Computed values

HgSn2Se3 (C2/c), carriers: holes, per-atom: 0.05 by DFT-r2SCAN → superconducting critical temperature T_c at a hole concentration of 0.05 per atom in r2SCAN 5.0 K, anisotropic T_c at a doping of 0.05 holes per atom (r2SCAN) 5.4 K, λ (r2SCAN, 0.05 holes/atom) 0.93, ω_log (r2SCAN, 0.05 holes/atom) 7.2 meV
Fe3Al (I4/mmm) by DFT-r2SCAN → shear modulus 50 GPa, Young's modulus (Y) 135 GPa; vs experiment: Fe3Al (D03, Fm-3m): Young's modulus = 141 GPa (298 K)
SnAs₂Te₄ (R3̄m) by HSE06+D3 → net magnetization 0.00 μB/atom
SrIr2O4 (Pnma), (101) surface by DFT-r2SCAN (remark: may be polar) → surface energy 1.47 J/m2
HgS (Pnma) by r2SCAN+D4 → mean atomic volume 24.9 Å^3/atom; vs experiment: HgS (F-43m): volume = 25.05 Å³/atom (diffraction)
CaB2O4 (Pbcn) by DFT-r2SCAN → mean atomic volume 11.0 Å^3/atom; vs experiment: volume = 10.98 Å³/atom (diffraction)
V₂WO₈ (P2₁2₁2₁) by r2SCAN+U → ΔE_f -2.23 eV atom⁻¹
PtRe₂O₆ (P3̄1m) by DFT-r2SCAN → net magnetization 0.00 μB/atom
Zr₄O₅N₂ (Cc) by DFT-HSE06 → calculated minimum direct energy gap 3.97 eV
Li₂AlNb₂VO₁₀ (I4/m) by DFT-r2SCAN (remark: without LO-TO splitting) → highest phonon wavenumber at q = 0 (without LO–TO splitting) 1060 cm-1
YCu₃Te₃ (R3̄) by DFT-r2SCAN → bulk modulus 52 GPa
orthorhombic PtSi (Pnma) by r2SCAN, intrinsic part, bands filled at 300 K → collinear spin Hall conductivity from r2SCAN with spins parallel to the spin current 88 ħ/e S/cm, spin Hall conductivity σ_SH from the r2SCAN meta-GGA 97 ħ/e S/cm
Ag₄Au₄Cd (I4/mmm) by DFT-r2SCAN → net magnetization 0.00 μB/atom
SnMoO₄ (Cmmm) by DFT-r2SCAN → calculated minimum direct energy gap 0.47 eV
LiPtTe₂ (P3̄m1) by r2SCAN+rVV10 → ΔE_f -0.54 eV atom⁻¹
CsTlP₂S₆ (Imm2) by DFT-r2SCAN → ΔE_f -0.63 eV atom⁻¹
MgAl₂SiAs₄ (Pmn2₁), (230)-oriented surface by DFT-r2SCAN → surface energy 0.72 J/m2
RhAsTe (P2₁3), (201)-oriented surface by DFT-r2SCAN → surface energy 1.17 J/m2
Li₂Ag₄Te₃ (P3̄m1) by r2SCAN+D4 → mean atomic volume 23.7 Å^3/atom
NiTa₂O₆ (Pbcn) by r2SCAN+U → crystal density 8.50 g/cm³, E_hull (compound itself excluded from the hull) -35 meV per atom
Rb2CdZn2Sn2Sb6 (I-42m), temperature: 300 by DFT-r2SCAN → largest eigenvalue of κ_lat (r2SCAN, phonon BTE, T = 300 K) 0.96 W/m-K, isotopically pure average lattice thermal conductivity at 300 K (r2SCAN, BTE) 0.97 W/m-K, four-phonon contribution to the total scattering rate of heat-carrying phonons at 300 K (BTE, r2SCAN) 8.0 %, phonon mean free path at 50% cumulative lattice thermal conductivity at 300 K (BTE, r2SCAN) 39.0 nm, r2SCAN phonon thermal conductivity in the a direction at 300 K from Boltzmann transport theory 0.96 W/m-K, lattice contribution to the thermal conductivity along b at 300 K (Boltzmann transport, r2SCAN meta-GGA) 0.96 W/m-K
BeSiP₂ (P4̄m2), temperature: 300 by Boltzmann equation in r2SCAN → mean phonon thermal conductivity at 300 K calculated with the r2SCAN functional 145.0 W/m-K, lattice thermal conductivity along the least conductive direction at 300 K (BTE, r2SCAN) 115.50 W/m-K, lattice thermal conductivity anisotropy ratio κ_max/κ_min at 300 K (BTE, r2SCAN) 1.38, r2SCAN Boltzmann-equation mean phonon linewidth relative to frequency at 300 K 0.23 %, Wigner coherence term as a fraction of the total lattice thermal conductivity at 300 K (r2SCAN, Boltzmann transport) 0.04 %
RhBO₃ (P6₃22), (0001)-oriented surface by DFT-r2SCAN (remark: may be polar) → surface energy 2.82 J/m2
YThSb₂ (I4₁/amd), spin-orbit: if heavy by the Boltzmann equation for a metal (on r2SCAN's electron-phonon coupling, with PBEsol's spin-orbit correction) → ρ_ph(300 K) from r2SCAN with any SOC correction 21.11 μΩ cm, phonon-limited resistivity at 300 K along the most conductive direction (r2SCAN, with any spin-orbit correction) 21.02 μΩ cm, ratio of worst-direction to best-direction resistivity in r2SCAN, after any SOC correction 1.01, electron MFP at 300 K (r²SCAN, incl. SOC correction if any) 9.5 nm, Drude relaxation time at 300 K 13.7 fs, r2SCAN resistivity of a square wire of width 8 nm at 300 K, including any spin-orbit correction 35.2 μΩ cm
Cu5Al9TiS20 (Cm), (111) surface by DFT-r2SCAN → surface energy 0.59 J/m2
Dy₂O₂Se (P3̄m1), temperature: 300 by DFT-r2SCAN → c-axis lattice thermal conductivity at 300 K from the Boltzmann transport equation with r2SCAN 10.62 W/m-K
W₂Si₃As₃SeS₃ (R3) by r2SCAN+D4 → crystal density 5.45 g/cm³, E_hull (compound itself excluded from the hull) 32 meV per atom
OsGaAl (Fdd2) by DFT-r2SCAN → crystal density 11.42 g/cm³, E_hull (compound itself excluded from the hull) 22 meV per atom, cohesive energy per atom 5.25 eV atom⁻¹
Sr6Sn2NF (Fm-3m) by r2SCAN+rVV10 → ΔE_f -1.38 eV atom⁻¹
π-SnSe (P213), no spin by DFT-r2SCAN → mean atomic volume 28.9 Å^3/atom; vs experiment: SnSe (Fm-3m): volume = 27.27 Å³/atom (diffraction)
Cu3PS4 (I-42m) by DFT-r2SCAN → shear modulus 37 GPa, Young's modulus (Y) 99 GPa
tenorite (CuO) by Boltzmann equation in r2SCAN+U (remark: without scattering by spins) → κ_L,max/κ_L,min at 300 K from the r²SCAN+U phonon BTE 2.17, minimum over directions of the lattice thermal conductivity κ_l at 300 K from Boltzmann transport using r2SCAN with a Hubbard U correction 31.72 W/m-K, average lattice thermal conductivity at 300 K (r2SCAN+U) 48.4 W/m-K; vs experiment: thermal conductivity = 13.5 W/(m K) (298 K)